Computed values

formula; space group; case; functional; remark; result; experimental value
CaCu4As2; P4_2/mnm; -; HSE06; -; calculated band-gap energy 0.0 eV; -
In3P2As(010); Cc; 18.9 Å thick film; HSE06; -; calculated band-gap energy 1.4 eV; -
D019 WIr3; -; Ni at the W position (Ni_{W}), site fraction 1/6; OFR2; doubtful: it includes the strain energy of another functional's geometry; substitutional energy 1.6 eV; -
RhCoNiAl3; P3m1; -; r2SCAN; -; "DOS near EF (about ±0.4 eV) 0.298 states/eV per atom; spin polarisation in the vicinity of the Fermi level 30.61 %; largest local magnetic moment (spin contribution) 1.086 Bohr magnetons"; -
TaVCo; P4/nbm; -; LDA; -; DOS near EF (about ±0.4 eV) 1.124 states/eV per atom; -
Ag4Al3(110); C2/m; 8.3 Å thick film; HSE06; -; calculated band-gap energy 0.0 eV; -
CsAuSe2S(001); C2/c; 3.5 Å thick film; MS0; -; conduction band minimum below the vacuum level 2.5 eV; -
Ba2SrFeO6; I4/m; -; PET-OMat-S (machine-learned potential); -; V/N 15 Å3/atom; -
In5AsSb4; Cm; -; PBEsol; without LO-TO splitting; top zone-centre optical mode 204 cm-1; -
Cr2GaC; R3m; -; PET-OMat-S (machine-learned potential); -; "elastic stiffness coefficient c44 118.8 GPa; Voigt-Reuss-Hill Poisson ratio ν_VRH 0.221; speed of sound (longitudinal, polycrystalline) 6.830 km/s; shear sound speed (polycrystalline) 4.087 km/s; Debye temperature derived from elastic moduli 602.6 K"; -
MgAgBi; P4/nmm; S at the Bi position (S_{Bi}), site fraction 1/8; PBEsol; -; substitutional energy -0.7 eV; -
MgPd4As2; P1; neutral Pd interstitial, 28-atom cell; rev-vdW-DF2; -; DOS near EF (about ±0.4 eV) 0.364 states/eV per atom; -
Ca4IrO6; R-3c; -; r2SCAN+rVV10; -; largest local magnetic moment (spin contribution) 0.504 Bohr magnetons; ordered moment = 0.42 μB (for Ir, taking the moments' arrangement from a calculation, at 4 K, by neutron diffraction, on a powder)
wurtz-stannite Cu2ZnSiS4; -; -; HSE06; -; "unit-cell edge length a 7.355 angstrom; b 6.481 angstrom; unit-cell parameter c 6.151 angstrom"; a = 7.437, b = 6.4, c = 6.139 Å (296 K, diffraction, on the paper's own axes)
Zn2SeTe; Pmm2; Cl substituting for Se (site 2 of 2), 1 in 6; r2SCAN; -; "calculated max. energy gap near EF 0.993 eV; calculated ε(lowest unoccupied) − ε(highest occupied) 0.000 eV"; undoped ZnSe0.5Te0.5 (alloy, F-43m): band gap = 2.12 eV
Ta2Nb2CN(11-20); P3m1; 9.3 Å thick film; HSE06; -; DOS near EF (about ±0.2 eV) 0.427 states/eV per atom; -
K2BC3N3; Fdd2; Ge substituting for N (5-fold site), 1 in 12; PBEsol; doubtful; calculated max. energy gap near EF 1.100 eV; -
Mg4Au3As(10-10); R-3m; 5.3 Å thick film; r2SCAN; -; electron work function 4.2 eV; -
Ag4C4N4Te3S; Pm; -; PET-MAD-S 1.6 (machine-learned potential); -; "maximum zone-centre vibrational frequency of the computational cell 2156 cm-1; mixing enthalpy with respect to Pnnm AgCNS and Pnnm AgCNTe 5.678 meV per atom"; -
CuInTe2; R3m; neutral Cu interstitial (Cu_{i}), calculated in a cell of 28 atoms; LDA; -; DOS near EF (about ±0.4 eV) 0.201 states/eV per atom; -
Ba2CuZnO4; P4/mmm; Sb at the Cu position (Sb_{Cu}), site fraction 1/4; BEEF-vdW; -; DOS near EF (about ±0.4 eV) 0.261 states/eV per atom; -
PdPS; Pbcn; 2D form, 1L; HSE06+D3; -; cleavage energy Ecl 0.4 J/m^2; -
Ti2TaSi2(100); P4/mbm; 10.0 Å thick film; r2SCAN; -; "mean nearest-neighbour distance 2.507 angstrom; z_max − z_min of the slab's atomic positions 8.674 angstrom; minimum atomic pair distance r_min 2.399 angstrom"; -
laurionite-type BaHOCl; -; neutral H interstitial (H_{i}), calculated in a cell of 32 atoms; revTPSS; -; "calculated max. energy gap near EF 4.684 eV; calculated ε(lowest unoccupied) − ε(highest occupied) 0.151 eV"; -